Calculated properties

Compound; Symmetry; Case; Theory; Mean atomic volume [Å3/atom]; expt.
orthorhombic Pt3Zn3Sn2; No. 25; +2% (010) biaxial strain; PBEsol; 17.1; -
cotunnite-type magnesium hydride; -; -; PBEsol; 8.1; MgH2 (P42/mnm): volume 10.27 Å³/atom (diffraction)
monoclinic TiNb2TaO8; No. 6; +3.6% (010) biaxial strain; SevenNet-0 (machine-learned potential); 12.4; -
monoclinic W4Se7S; No. 8; -2% (001) biaxial strain; PET-OMAD-S+D3(BJ) (machine-learned potential); 18.0; -
Li4GeCO6; C2; at 4 GPa; PBEsol; 9.2; -
NaMgP; P63mc; +0.75% biaxial strain in the (0001) plane; LDA; 23.8; -
orthorhombic Pt3Fe; No. 65; +3% (001) biaxial strain; PET-OMat-S (machine-learned potential); 15.5; unstrained Pt3Fe (Pm-3m): volume 14.42 Å³/atom (diffraction)
trigonal CdZn2Se3; No. 156; -; PET-OMAD-S (machine-learned potential); 24.2; -